K<sub>4</sub>BeAsP in R3m, No. 160
functional: r²SCANh
calculated electronic band gap: 1.83 eV

TaO<sub>2</sub> in P-3m1, No. 164
functional: HSE06+D3(BJ)
average volume per atom: 12.1 Å³/atom
experiment: TaO2 (I41/a): volume = 11.31 Å³/atom (diffraction)

La<sub>3</sub>Ni<sub>4</sub>Ga<sub>2</sub> in C2/m, No. 12, +0.8% biaxial strain parallel to (100)
functional: r2SCAN
average volume per atom: 19.6 Å³/atom
experiment: unstrained La3Ni4Ga2 (C2/m): volume = 19.89 Å³/atom (diffraction)

Sr2LuInTe4 in P2/m
functional: HSE06
average volume per atom: 34.9 Å³/atom

BaLaFe<sub>2</sub>O<sub>6</sub> in P4/mmm, No. 123
functional: PBEsol+DMFT
largest long-lived d-shell local moment in the paramagnetic state: 4.164 μB
instantaneous d-shell moment (maximum over sites): 4.266 μB

RbNbO3 in R3m
functional: HSE06
calculated minimum direct energy gap: 5.111 eV

InAl2N2As in P3m1
functional: revTPSS
density of states within about 0.2 eV of the Fermi energy: 0.114 states/eV per atom

D022 TaPd3 in I4/mmm, at 10 GPa
functional: PBEsol
density of states within about 0.2 eV of the Fermi energy: 0.342 states/eV per atom
Fermi-surface average of v<sub>F</sub>: 5.462 10⁵ m/s

SrGe<sub>2</sub>I<sub>6</sub> in C2/m, No. 12, -1% biaxial strain parallel to (001)
functional: r²SCAN+rVV10
remark: doubtful
orientationally averaged effective hole mass (harmonic average): 1.032 m_e

LuCl<sub>3</sub> in P6<sub>3</sub>/m, No. 176, lattice fixed to that of NpCl<sub>3</sub>
functional: PBEsol
G<sub>VRH</sub>: 10.01 GPa
Hill Young's modulus E<sub>H</sub>: 26.27 GPa
stiffness matrix element C11: 42.55 GPa
stiffness matrix element C12: 8.75 GPa
stiffness matrix element C13: 32.96 GPa

Sc<sub>4</sub>ZrN<sub>5</sub> in I4/m, No. 87, -1% biaxial strain parallel to (100)
functional: r2SCAN
density of states within about 0.2 eV of the Fermi energy: 0.140 states/eV per atom
energy difference ΔE with respect to the unstrained lattice: 3.776 meV per atom
average in-plane stress (tensile positive): -5.371 GPa

wurtzite MnS
functional: HSE12s
remark: not the ground state
net magnetic moment μ: 2.50 μB per atom

WMoAs2Br2 in P3m1, trigonal, +2% biaxial strain in the (0001) plane
functional: LDA
orientationally averaged effective hole mass (harmonic average): 2.410 m_e
energy difference ΔE with respect to the unstrained lattice: 9.178 meV per atom
average in-plane stress (tensile positive): 3.814 GPa

NaNbO<sub>3</sub> in Pm-3m, No. 221
functional: HSE06+BSE
E<sub>B</sub> of the lowest-lying direct exciton: 0.301 eV
photon energy of the first optically allowed exciton resonance: 3.531 eV
refractive index at λ = 589 nm from the Bethe–Salpeter equation: 2.499

Pt<sub>6</sub>Al<sub>8</sub>Si in R-3, No. 148
functional: PET-MAD-S 1.6 (machine-learned potential)
average volume per atom: 15.9 Å³/atom

SnZnAg2SeTe3 in Cm, on the lattice of Ag2ZnSnSTe3
functional: PBEsol
reflectance at 589 nm: 30.09 %
refractive index at 589 nm: 3.234
extinction coefficient at 589 nm: 0.760
refractive index at 193 nm: 1.415
extinction coefficient at 193 nm: 2.167

Y2FeO4 in I4/mmm, at 2 GPa
functional: BEEF-vdW
density of states within about 0.2 eV of the Fermi energy: 0.312 states/eV per atom
spin polarisation of the electronic states near the Fermi level: -62.17 %
largest on-site spin moment: 2.342 μB

Ag<sub>2</sub>Zn<sub>5</sub>Al in I4/mmm, No. 139, starting from the I4/mmm structure
functional: RPA@r²SCAN
formation energy per atom: 0.01 eV atom⁻¹

CO<sub>2</sub> in P4<sub>2</sub>/mnm, No. 136, external pressure of 1.5 GPa
functional: LDA
lowest q = 0 optical phonon frequency ν<sub>opt</sub> (minus sign if imaginary): 150.9 cm-1

InAsS<sub>4</sub> in I-4, No. 82
functional: r2SCAN
average volume per atom: 26.3 Å³/atom

FeCo<sub>3</sub>Pt<sub>2</sub>Ni<sub>2</sub> in P-4m2, No. 115, external pressure of 4 GPa
functional: HISS
calculated electronic band gap: 0.00 eV

HfZrPd6 in P4/mmm
functional: PET-OMat-S (machine-learned potential)
average volume per atom: 16.2 Å³/atom

Al<sub>5</sub>GaSb<sub>5</sub>As in P1, No. 1
functional: HSE06
formation energy per atom: -0.33 eV atom⁻¹

Al<sub>2</sub>IrCrO<sub>8</sub> in Cmmm, No. 65
functional: PBEsol
average volume per atom: 9.5 Å³/atom